DFT results

optB88-vdW run on Co₂NiSi₆ [P3̄m1, trigonal], at 8 GPa finished: density of electronic states g(E) within roughly 0.2 eV on either side of the Fermi level = 0.217 states/eV per atom
DFT (PBEsol) run on ordered Pd₂Ge₀.₅Si₀.₅ [P6̄m2, hexagonal], lattice parameters set to Ni₄GeSi values finished: density of electronic states g(E) within roughly 0.2 eV on either side of the Fermi level = 0.328 states/eV per atom
DFT (PBEsol) run on thorium monosilicide [P6₃/mmc, hexagonal], +3% [0001] uniaxial strain, lateral dimensions fixed finished: density of electronic states g(E) within roughly 0.2 eV on either side of the Fermi level = 0.341 states/eV per atom, average electron speed at the Fermi level = 2.687 10⁵ m/s, energy difference ΔE with respect to the unstrained lattice = 15.33 meV per atom, σ (uniaxial, tension positive) = 4.945 GPa
TPSS run on Au₃In₄Sn₂ [P3m1, trigonal] finished: density of electronic states g(E) within roughly 0.2 eV on either side of the Fermi level = 0.356 states/eV per atom
DFT (PBEsol) run on Mn3Co3Ni2 [P4mm] (remark: doubtful) finished: density of electronic states g(E) within roughly 0.2 eV on either side of the Fermi level = 1.259 states/eV per atom, spin polarization around the Fermi energy = -8.98 %, largest local magnetic moment (spin contribution) = 2.090 μB
BLYP run on L10 NiFe [P4/mmm] finished: density of electronic states g(E) within roughly 0.2 eV on either side of the Fermi level = 0.648 states/eV per atom, average electron speed at the Fermi level = 4.693 10⁵ m/s, spin polarization around the Fermi energy = -54.00 %, largest local magnetic moment (spin contribution) = 2.726 μB [expt.: Fe0.5Ni0.5 (alloy, Fm-3m): ordered moment = 2.54 μB (single crystal, for Fe, 300 K, disordered, neutron scattering)]
DFT-LDA run on AgCuAl₄ [P4/mmm, tetragonal] finished: density of electronic states g(E) within roughly 0.2 eV on either side of the Fermi level = 0.297 states/eV per atom
PBE+D3(BJ) run on TaWSe₄ [P6̄m2, hexagonal] finished: density of electronic states g(E) within roughly 0.2 eV on either side of the Fermi level = 0.418 states/eV per atom
DFT-LDA run on Fe₂CoNiB₄ [Pm, monoclinic] finished: density of electronic states g(E) within roughly 0.2 eV on either side of the Fermi level = 0.563 states/eV per atom, spin polarization around the Fermi energy = -51.87 %, largest local magnetic moment (spin contribution) = 0.519 μB
DFT-LDA run on ordered Ti₀.₆Zr₀.₄N [R3̄m, rhombohedral] finished: density of electronic states g(E) within roughly 0.2 eV on either side of the Fermi level = 0.388 states/eV per atom
DFT-LDA run on Ag [I4/mmm] finished: density of electronic states g(E) within roughly 0.2 eV on either side of the Fermi level = 0.283 states/eV per atom, average electron speed at the Fermi level = 13.81 10⁵ m/s
rVV10 run on Al₂B₂N₃P [P3m1, trigonal] finished: density of electronic states g(E) within roughly 0.2 eV on either side of the Fermi level = 0.230 states/eV per atom
DFT-LDA run on HfSi3C2Ge2 [P3m1] finished: density of electronic states g(E) within roughly 0.2 eV on either side of the Fermi level = 0.331 states/eV per atom
PBE+D3(BJ) run on phosphorus [Cmce, orthorhombic] finished: density of electronic states g(E) within roughly 0.2 eV on either side of the Fermi level = 0.044 states/eV per atom
DFT (PBE) run on CsLi₂CuS₂ [P6̄m2, hexagonal] finished: density of electronic states g(E) within roughly 0.2 eV on either side of the Fermi level = 0.179 states/eV per atom
DFT (PBE) run on ordered Ba₀.₅Ca₀.₅MnBi₂ [P4mm, tetragonal], biaxial ε_∥ = +2%, (100) plane (remark: not the ground state; doubtful) finished: density of electronic states g(E) within roughly 0.2 eV on either side of the Fermi level = 0.629 states/eV per atom
DFT (PBE) run on ordered Hf₀.₅Zr₀.₅Mo₂ [F4̄3m, cubic] finished: density of electronic states g(E) within roughly 0.2 eV on either side of the Fermi level = 0.553 states/eV per atom
DFT-LDA run on titanium monoxide [P6̄2m, hexagonal] (remark: doubtful) finished: density of electronic states g(E) within roughly 0.2 eV on either side of the Fermi level = 0.136 states/eV per atom
DFT (PBEsol) run on Fe₄CoNi₃ [I4/mmm, tetragonal], ε_[001] = +3%, uniaxial finished: density of electronic states g(E) within roughly 0.2 eV on either side of the Fermi level = 0.898 states/eV per atom, spin polarization around the Fermi energy = -32.75 %, largest local magnetic moment (spin contribution) = 2.443 μB, energy difference ΔE with respect to the unstrained lattice = 4.543 meV per atom, σ (uniaxial, tension positive) = 4.769 GPa
DFT (PBE) run on Ru [Im-3m] finished: density of electronic states g(E) within roughly 0.2 eV on either side of the Fermi level = 2.046 states/eV per atom
DFT (PBE) run on calcite-type iron borate (remark: not the ground state) finished: density of electronic states g(E) within roughly 0.2 eV on either side of the Fermi level = 0.217 states/eV per atom, spin polarization around the Fermi energy = -8.07 %, largest local magnetic moment (spin contribution) = 4.263 μB [expt.: ordered moment = 4.7 μB (for Fe, at 77 K)]
rSCAN run on La [Im-3m] finished: density of electronic states g(E) within roughly 0.2 eV on either side of the Fermi level = 2.765 states/eV per atom, average electron speed at the Fermi level = 2.957 10⁵ m/s
DFT (PBE) run on Ga₂Al₂N₃As [P3m1, trigonal] finished: density of electronic states g(E) within roughly 0.2 eV on either side of the Fermi level = 0.151 states/eV per atom
r2SCAN meta-GGA run on Ge₂Sn [P3m1, trigonal] finished: density of electronic states g(E) within roughly 0.2 eV on either side of the Fermi level = 0.048 states/eV per atom